First-principles data

Formula	Symmetry	System	Method	Remark	Result	observed
cubic AlFe	Pm-3m	substitutional tungsten on the aluminum site (WAl), 1 in 16	PBEsol	doubtful	total magnetic moment per cell 8.383 Bohr magnetons	-
monoclinic La6C2N	C2/m	(010) slab, 3.6 Å film	HSE06	doubtful: it includes the strain energy of another functional's geometry	surface energy 0.59 J/m²	-
Hf2Si	I4/mcm	Au substituting for Si, 1 in 8	r2SCAN+D3(BJ)-ATM	-	substitutional energy 1.93 eV	-
Ta3NbMo2	P4/mmm	neutral Nb-on-Ta antisite (8-fold site), 24-atom cell, from the pure elements	PET-OMat-S (machine-learned potential)	-	defect formation energy 0.17 eV	-
monoclinic V2TiBaO8	C2/m	-	r2SCAN	-	vt (polycrystal) 2.895 km s⁻¹; Debye temperature from elastic constants 385.5 K	-
Al3Ag4	-	(100) film, about 11 Å thick ({211} on the underlying cubic axes), with Hg for the outermost Ag	HSE06	-	computed band gap 0.00 eV	-
tetragonal ZnMoZrHf	P4mm	(110) slab, 9.5 Å film	r2SCAN+SOC	-	computed band gap 0.00 eV	-
monoclinic HfSi2	C2/c	substitutional lithium on the silicon site (LiSi) (next to 4 Hf and 4 Si), 1 in 20	BEEF-vdW	-	density of states within about 0.4 eV of the Fermi energy 0.234 states/eV per atom	-
trigonal ZnC	P-3m1	-	r2SCAN+rVV10	doubtful	density of states within about 0.4 eV of the Fermi energy 0.177 states/eV per atom	-
tetragonal Sc4Mg5	I4/mmm	-	HSE06	-	bulk modulus B0 47 GPa	-
hexagonal CuCaSb	P63/mmc	substitutional tellurium on the antimony site (TeSb), 1 in 8	HSE06	-	density of states within about 0.4 eV of the Fermi energy 0.273 states/eV per atom	-
NbWMo4	Cmm2	(010) surface, 11.2 Å film	r2SCAN	-	electron work function 4.58 eV	-
beta-Y2Si2O7	C2/m	-	MACE-MPA-0 (machine-learned potential)	-	Voigt–Reuss–Hill shear modulus 57.62 GPa; Young's modulus E in the Hill approximation 151.0 GPa; VRH Poisson's ratio 0.310; longitudinal wave velocity of the polycrystalline aggregate 7.348 km s⁻¹; vt (polycrystal) 3.853 km s⁻¹; Debye temperature from elastic constants 539.4 K	shear modulus = 65 GPa, Young's modulus = 170 GPa, Poisson's ratio = 0.32
triclinic ordered Sn0.5Ge0.5	P-1	neutral vacancy on the germanium sublattice (VGe) (site 3 of 3), 24-atom cell, Ge-rich	PET-OMat-S (machine-learned potential)	-	defect formation energy 1.45 eV	-
Fe5Ni6Si	C2/m	neutral Ni vacancy (next to 6 Fe, 4 Ni and 2 Si), 24-atom cell	r2SCAN	-	density of states within about 0.4 eV of the Fermi energy 0.608 states/eV per atom; spin polarization near the Fermi level -46.39 %; total magnetic moment per cell 35.51 Bohr magnetons; highest spin magnetic moment among all atomic sites 3.035 Bohr magnetons	-
tetragonal Sn2Ti2Sc2O	I4/mmm	-	PBEsol	-	density of states within about 0.4 eV of the Fermi energy 0.827 states/eV per atom	-